DFT results

orthorhombic Mo₂WSi₆(001) in C222 (19.7 Å thin film) was studied in r2SCAN, where its WF equals 4.06 eV.

cubic ReSTe(001) in F4̄3m (15.0 Å thin film) was studied in PBEsol, where its WF equals 4.76 eV.

Within r2SCAN, the (110) surface of ZrTiSi4 in F222 (4.2 Å film) is found to have a WF of 3.52 eV.

Within r2SCAN, orthorhombic NbScSi₂(010) in Pmc2₁ (5.2 Å thin film) is found to have a WF of 3.99 eV.

TiN(110) (7.4 Å thin film) was studied in LDA, where its WF equals 3.41 eV. Experiment gives TiN (Fm-3m) a work function of 4.5 eV (approximate value).

Within LDA, MnP-type NiGe(001) (5.7 Å thin film) is found to have a WF of 4.58 eV.

A (10-10) film of CaGa2 (about 8 Å thick, with In for the outermost Ga) was studied in LDA, where its WF equals 4.50 eV.

Within PBEsol, the (001) surface of MnP-type PtGe in Pnma (15.2 Å film) is found to have a WF of 4.66 eV.

orthorhombic Al₃CoRu₂(100) in Cmmm (8.3 Å thin film) was studied in r2SCAN, where its WF equals 4.76 eV.

The (11-20) surface of EuAl2Si2 in P-3m1 (6.3 Å film) was studied in PBE, where its WF equals 3.90 eV.

A free-standing 2D crystal of rhombohedral InAuSe₂ in R3m (2L) was studied in LDA (remark: doubtful), where its WF equals 4.78 eV.

A thin film exposing the (001) face of HfC (roughly 12 Å in thickness, outermost Hf sites occupied by Nb) was studied in PBEsol, where its WF equals 3.82 eV.

A free-standing 2D crystal of rhombohedral Ti₂Te₂P in R3̄m (1L) was studied in r2SCAN+rVV10, where its WF equals 5.05 eV.

Within r2SCAN, a thin film exposing the (0001) face of Pb (roughly 15 Å in thickness, outermost Pb sites occupied by Sn) is found to have a WF of 4.07 eV.

Within AM05, B2 AlNi(110) in Pm3̄m (16.2 Å thin film) is found to have a WF of 4.58 eV. In experiments on the (110) surface of AlNi (Pm-3m), the work function is 4.81 eV (CsCl structure (B2), (110) face, photoemission low-energy cutoff).

hexagonal MoW₂N₃(112̄0) in P6̄m2 (5.7 Å thin film) was studied in PBE, where its WF equals 4.21 eV.

Within PBE, orthorhombic NiPtGe₂(010) in Pmc2₁ (17.9 Å thin film) is found to have a WF of 4.58 eV.

Within PBE+D3(BJ), a free-standing 2D crystal of Sn₂GeTe₃Se₃ (remark: doubtful) is found to have a WF of 5.16 eV.

Within r2SCAN, the (0001) surface of Ni3S2 in R32 (9.3 Å film) is found to have a WF of 5.33 eV.

A sheet of MoTe2 in P21/m (1 layer) was studied in PBE+D3(BJ), where its WF equals 4.43 eV. Experiment gives MoTe2 (1T' (monoclinic), P21/m) a work function of 4.5 eV (film, UPS).

cubic RuMoV₂(110) in Fm3̄m (4.2 Å thin film) was studied in r2SCAN, where its WF equals 4.53 eV.

Within PBEsol, orthorhombic PtGe₂(110) in Pnnm (12.7 Å thin film) is found to have a WF of 4.37 eV.

orthorhombic WSiGe(010) in Pmmn (16.0 Å thin film) was studied in PBE, where its WF equals 4.52 eV.

Within LDA, rhombohedral Al₄AuPd(112̄0) in R3̄m (4.2 Å thin film) is found to have a WF of 4.71 eV.